Task: estimate the Stillinger-Weber (force field) result for Cd3ZnTeS3 (R3m).
Answer: G_H 34.01 GPa, VRH Young's modulus 86.16 GPa, maximum phonon frequency at Γ (simulation cell) 402.0 cm-1, mixing energy relative to Cd3ZnTe4 and Cd3ZnS4 in the P-43m structure 34.51 meV/atom, Voigt-Reuss-Hill Poisson ratio ν_VRH 0.267 and longitudinal wave velocity of the polycrystalline aggregate 4.592 km/s

Task: estimate the GGA-PBEsol result for a neutral magnesium vacancy in MgZnTe2 (P3m1) (36-atom simulation cell).
Answer: average outward relaxation of the first-neighbor shell around the defect -0.301 Å and max. displacement of host atoms 0.344 Å

Q: What does PBEsol+D3 give for a sheet of alpha-tin monoxide (4-layer-thick film)?
A: The computed bandgap is 0.2 eV.
In experiments on SnO (P4/nmm), the optical gap is 4.2 eV (nanostructure, 1 layer, electron energy-loss onset).

Q: What does GGA-PBE give for iron at the gallium position (next to 1 As and 3 Sb) in Ga2AlAs2Sb (P3m1) (1 of 8 replaced) (remark: doubtful: the moment doesn't fit the electron count, so bands are partly filled on this k-mesh)?
A: The net spin magnetisation per cell is 3.222 μ_B and the maximum spin magnetic moment on a single atom is 2.614 μ_B.

Q: What does r²SCAN give for a sheet of TiPI (P3m1) (2-layer-thick film) (remark: doubtful)?
A: The conduction band minimum below the vacuum level is 3.8 eV.

Task: estimate the PET-OMAD-S+D3(BJ) (machine-learned potential) result for ZrTiN2Cl2 (P2/m).
Answer: G_H 27.33 GPa, VRH Young's modulus 71.92 GPa and Voigt-Reuss-Hill Poisson ratio ν_VRH 0.316

Q: What does PBE0@PBE give for a sheet of Janus SnSSe (3-layer-thick film) (remark: doubtful)?
A: The conduction band minimum below the vacuum level is 4.5 eV.

Task: estimate the r²SCAN result for the (10-10) surface of wurtzite GaAs (P63mc) (17.5 Å film).
Answer: E_surf 0.6 J/m2
Measurements on GaAs (zinc-blende, F-43m) find a surface energy of 0.86 J/m² ((110) face).

Task: estimate the rev-vdW-DF2 result for a sheet of Hf3Se5S (P31m) (1-layer slab).
Answer: E_vac − E_VBM 5.8 eV

Task: estimate the GGA-PBE result for the (10-10) Pd6Ge2Si surface (P-62m) (17.4 Å slab).
Answer: mean density of states in a window of roughly ±0.2 eV centred on E_F 0.270 states/eV per atom

Q: What does r²SCAN give for the (110) TiZrCN surface (P4/mmm) (11.2 Å slab)?
A: The E_surf is 1.3 J/m2.

Q: What does GGA-PBEsol give for a neutral O vacancy (site 4 of 5) in Y2GeSiO7 (Cm) (33-atom cell)?
A: The computed largest gap near E_F is 3.634 eV and the computed energy separation between the highest filled and lowest empty states is 3.634 eV.

Q: What does revPBE give for Laves phase KBi2 (remark: doubtful: the k-mesh, or the interpolation on it, may be too coarse)?
A: The mean density of states in a window of roughly ±0.4 eV centred on E_F is 0.314 states/eV per atom.

Task: estimate the r²SCAN result for a sheet of Sn3H (with Cl for the outermost H) (remark: doubtful).
Answer: WF 6.5 eV

Task: estimate the GGA-PBE result for a neutral phosphorus vacancy in Al4PAs3 (Pmm2) (32-atom cell, μ_i = μ_i(pure element)).
Answer: formation energy E_f 4.3 eV

Q: What does GGA-PBE give for the (10-10) Mg2SnZn3S3Se3 surface (P31m) (12.1 Å slab)?
A: The mean distance to the closest neighbouring atom is 2.435 Å, the separation of the film's two opposite outermost atomic planes is 11.39 Å and the shortest nearest-neighbor distance is 2.295 Å.

Task: estimate the CHGNet 0.3.0 (machine-learned potential) result for the (11-20) InScNBi surface (P3m1) (3.6 Å slab) (remark: doubtful: the cells may differ in a second way, such as a distortion that only some of them made, so their differences needn't come from the stated change).
Answer: E_surf 0.0 J/m2

Q: What does PET-OMat-S (machine-learned potential) give for TaNbCN (P3m1)?
A: The G_H is 182.0 GPa, the VRH Young's modulus is 454.5 GPa, the elastic stiffness constant C11 is 536.6 GPa, the elastic stiffness constant C12 is 172.0 GPa, the elastic stiffness constant C13 is 149.7 GPa and the elastic stiffness constant C33 is 716.1 GPa.

Task: estimate the DFT-LDA result for a sheet of W2SSe3 (P2/m) (1 layer) (remark: doubtful).
Answer: E_vac − E_VBM 5.3 eV

Task: estimate the GGA-PBE result for the (11-20) In5NP2As2 surface (R3m) (6.2 Å slab).
Answer: mean distance to the closest neighbouring atom 2.458 Å, separation of the film's two opposite outermost atomic planes 4.958 Å and shortest nearest-neighbor distance 2.104 Å

Q: What does optB88-vdW give for iron at the manganese position (site 1 of 2) in Cs2Mn3S4 (Ibam) (doped with 16.7% iron) (remark: not the ground state; doubtful: the moment doesn't fit the electron count, so bands are partly filled on this k-mesh)?
A: The computed energy separation between the highest filled and lowest empty states is 0.000 eV.

Q: What does GGA-PBE give for a neutral ruthenium vacancy (site 1 of 2) in Ru4Ge3C (R3) (32-atom simulation cell) (remark: doubtful: the result may have an error that comes from the set-up or the analysis)?
A: The average outward relaxation of the first-neighbor shell around the defect is 0.307 Å.

Q: What does PET-MAD-S 1.6 (machine-learned potential) give for a neutral zirconium vacancy (next to 2 C and 4 N) in Zr4CN3 (Pm-3m) (32-atom cell, μ_i = μ_i(pure element))?
A: The formation energy E_f is 4.5 eV.

Task: estimate the GGA-PBEsol result for zinc at the silver position in Li4AgInSn2 (R-3m) (1 of 4 replaced).
Answer: mean density of states in a window of roughly ±0.4 eV centred on E_F 0.274 states/eV per atom